First-principles data

Crystal	Space group	System	Theory	Remark	Electron-phonon coupling strength λ	Electron MFP at 300 K [nm]	expt.
Mo₂N	Pnnm	-	DFT (PBEsol)	-	0.767	3.098	-
ZrGe	Cmcm	-	r2SCAN meta-GGA	-	0.257	9.942	-
body-centered cubic Mo	-	+0.5% uniaxial strain along [110]	DFT (PBEsol)	-	0.427	12.73	unstrained Mo (bcc, Im-3m): electron–phonon coupling constant = 0.41
ordered YIn₀.₅Al₀.₅	Amm2	on the lattice of Y2InSn	DFT (PBEsol)	-	0.380	3.734	-
SbRh₃	Pm3̄m	-	DFT (PBEsol)	-	0.188	9.172	-
V₃CN₂	Amm2	on the lattice of Ta3CN2	DFT (PBEsol)	-	0.399	3.959	-
RuSi	P2₁/c	on the lattice of CoSi	r2SCAN meta-GGA	-	0.290	9.550	-
TiIr	Cmcm	on the lattice of VIr	r2SCAN meta-GGA	-	0.420	7.299	-
C54 TiSi₂	Fddd	+1% biaxial strain in the (010) plane	r2SCAN meta-GGA	-	0.308	11.39	-
CaLaPdAu	F-43m	-	r2SCAN meta-GGA	-	0.502	5.484	-
TaRu₃	Pm3̄m	-	r2SCAN meta-GGA	-	0.760	5.013	-
ScHfRuCu	F4̄3m	-	r2SCAN meta-GGA	-	0.258	8.882	-
WAgNi4	F-43m	-	r2SCAN meta-GGA	-	0.563	3.801	-
La₂PdSi	Amm2	-	DFT (PBEsol)	doubtful	0.849	1.827	-
ZrAuCuSn	Pmmm	-	r2SCAN meta-GGA	-	0.475	5.557	-
Ta	Im3̄m	-	DFT (PBEsol)	-	0.946	3.669	electron–phonon coupling constant = 0.78 (inversion of superconducting tunnelling spectra)